Calculated properties

formula & symmetry & case & functional & remark & result & lab value \\
\hline
CsPbBrCl2 perovskite & P4/mmm & - & GGA-PBE & - & harmonic mean of the directional hole effective masses 0.200 mₑ; Γ-point frequency of the computational cell's topmost phonon branch 98.75 cm^-1 & - \\
ordered W0.25Mo0.75Se2 & Pmm2 & - & rev-vdW-DF2 & - & theoretical E_gap 0.87 eV & - \\
PdPtSTe & R3m & - & rev-vdW-DF2 & - & cell volume per atom 20.1 Å³ per atom & - \\
potassium tantalum niobium oxide (K3Ta2NbO9) & P-3m1 & neutral vacant Ta site, 30-atom supercell & LDA & - & net μ_spin per cell 5 μB; largest atomic spin magnetic moment 0.955 μB & - \\
strontium palladium oxide (SrPd3O4) & Pm-3n & neutral Sr-on-Pd antisite, 32-atom cell, chemical potentials of the pure elements & GGA-PBEsol & - & E_form -2.73 eV & - \\
tetragonal HfO2 & - & (100) surface plane, film thickness 7.1 Å & GGA-PBE & - & theoretical E_gap 3.77 eV & bulk HfO2 (phase not stated): band gap 5.8 eV (approximate value) \\
ScAl2N3 & P3m1 & neutral Sc vacancy, 24-atom cell & GGA-PBEsol & - & mean outward relaxation of the nearest neighbours around the defect 0.158 Å; max. displacement of host atoms 0.226 Å & - \\
titanium bromide (TiBr3) & R-3 & - & vdW-DF-C09 & - & near-Fermi-level density of states (DOS, window half-width ≈ 0.4 eV) 0.671 states/eV per atom; DOS spin polarization near EF 92.46 %; largest atomic spin magnetic moment 0.963 μB & - \\
InGaAsSb & P3m1 & - & GGA-PBEsol & - & near-Fermi-level density of states (DOS, window half-width ≈ 0.2 eV) 0.119 states/eV per atom & - \\
GeBi2Te4 & - & atomically thin sheet, at an in-plane biaxial strain of +3% & r2SCAN+rVV10 & doubtful & ionization potential 4.93 eV & - \\
ScInO3 & R-3 & (0001) surface, 18.9 Å film & r2SCAN+rVV10 & - & surface energy σ 1.57 J m-2 & - \\
Y3AlN4 & R-3m & (11-20) surface, 5.0 Å film & r²SCAN & - & ionization potential 3.07 eV & - \\
ZrSiC2 & R3m & Nb dopant on a Zr site, on 1 of 7 sublattice sites & GGA-PBEsol & - & a-axis length 3.271 Å; lattice parameter c 16.84 Å; average nearest-neighbor distance at the 4-coordinate dopant site 2.046 Å; atomic volume change ΔΩ/Ω0 -1.201 % & - \\
HfTiGeSi3 & C2 & (100) surface plane, film thickness 6.5 Å & r2SCAN+D3(BJ)-ATM & - & work function 4.15 eV & - \\
I-Cu2WS4 & I-42m & - & rev-vdW-DF2 & - & formation energy from the elements -0.53 eV/atom & - \\
B4 MgO & - & neutral Li interstitial defect, 48-atom supercell & r²SCAN & - & theoretical maximum bandgap in the neighbourhood of the Fermi energy 4.167 eV; theoretical energy gap between occupied and unoccupied states 0.000 eV & undoped MgO (magnesia, Fm-3m): band gap 7.8 eV \\
hafnium niobium sulfide (HfNbS4) & P2/m & - & PBE+D3(BJ) & - & near-Fermi-level density of states (DOS, window half-width ≈ 0.4 eV) 0.384 states/eV per atom & - \\
PdPb2 & I4/mcm & (101) surface, 11.3 Å film & GGA-PBEsol & doubtful: it includes the strain energy of another functional's geometry & surface energy σ 0.65 J m-2 & - \\
WMoS2Te2 & Pm & atomically thin sheet, 2L & PBE+D3(BJ) & - & near-Fermi-level density of states (DOS, window half-width ≈ 0.2 eV) 0.252 states/eV per atom & - \\
InGaSe2 & P3m1 & sheet, 4 layers & r2SCAN+D3(BJ) & doubtful & ionization potential 5.91 eV & - \\
tantalum tungsten molybdenum phosphide (TaWMo3P5) & P3m1 & - & LDA & - & near-Fermi-level density of states (DOS, window half-width ≈ 0.4 eV) 0.406 states/eV per atom & - \\
potassium yttrium copper sulfide (KY2CuS4) & Cmcm & - & GGA-PBEsol & - & a-axis length 3.901 Å; lattice constant b 13.32 Å; lattice parameter c 13.51 Å & a = 3.947, b = 13.345, c = 13.668 Å (153 K, X-ray diffraction, on the paper's own axes) \\
Ga3AlP2As2 & Pm & at a (001) biaxial strain of +1.6%, indices referred to the ordered structure's axes & SCAN & - & theoretical maximum bandgap in the neighbourhood of the Fermi energy 1.273 eV; theoretical energy gap between occupied and unoccupied states 1.273 eV & - \\
Ga3Sb2P & Imm2 & (010) surface plane, film thickness 18.7 Å & r²SCAN & - & average nearest-neighbor distance 2.461 Å; slab thickness between the outermost nuclei 17.17 Å; shortest interatomic distance d_min 2.335 Å & - \\